{"compound": "rhombohedral K2LiOs2O6", "space_group": "R-3", "system": "-0.8% uniaxial strain parallel to [0001]", "method": "DFT-PBE", "volume per atom [Å³/atom]": 14.2}
{"compound": "wurtzite ZnO", "space_group": "P63mc", "method": "PBE+U", "volume per atom [Å³/atom]": 12.3, "experiment": "volume = 11.90 Å³/atom (293 K, diffraction)"}
{"compound": "tetragonal perovskite PbTiO3", "system": "under an applied pressure of 16 GPa", "method": "DFT-PBE", "volume per atom [Å³/atom]": 11.6, "experiment": "PbTiO3 (P4mm) at ambient pressure: volume = 12.66 Å³/atom (90 K, diffraction)"}
{"compound": "rhombohedral AuBe", "space_group": "R-3m", "method": "PET-OMat-S (machine-learned potential)", "volume per atom [Å³/atom]": 13.7, "experiment": "AuBe (P213): volume = 12.71 Å³/atom (diffraction)"}
{"compound": "tetragonal Cd2ZnTe3", "space_group": "I-4m2", "system": "under an applied pressure of 2 GPa", "method": "SevenNet-0+D3(BJ) (machine-learned potential)", "volume per atom [Å³/atom]": 31.0}
{"compound": "trigonal Au3Sb4Sn2", "space_group": "P-3m1", "method": "DFT-PBEsol", "volume per atom [Å³/atom]": 25.5}
{"compound": "monoclinic Zn2Al3", "space_group": "C2/m", "method": "MACE-MPA-0 (machine-learned potential)", "volume per atom [Å³/atom]": 16.1}
{"compound": "monoclinic SnGe2O6", "space_group": "C2", "system": "+1.2% isotropic strain within the (001) plane", "method": "PET-OMat-S (machine-learned potential)", "volume per atom [Å³/atom]": 15.9}
{"compound": "tetragonal TiNbAl6", "space_group": "P4/mmm", "method": "revTPSS", "volume per atom [Å³/atom]": 15.6}
{"compound": "rhombohedral ordered Ga1.5Al0.5O3", "space_group": "R32", "system": "R32 ordering, 38% unlike pairs", "method": "DFT-PBEsol", "volume per atom [Å³/atom]": 9.4}
{"compound": "orthorhombic In6P5As", "space_group": "C222", "system": "-1.6% isotropic strain within the (001) plane", "method": "DFT-r2SCAN", "volume per atom [Å³/atom]": 25.8}
{"compound": "trigonal Ga2AlSb3", "space_group": "P3m1", "system": "P3m1 ordering, 17% unlike pairs", "method": "PBE+D4", "volume per atom [Å³/atom]": 29.1}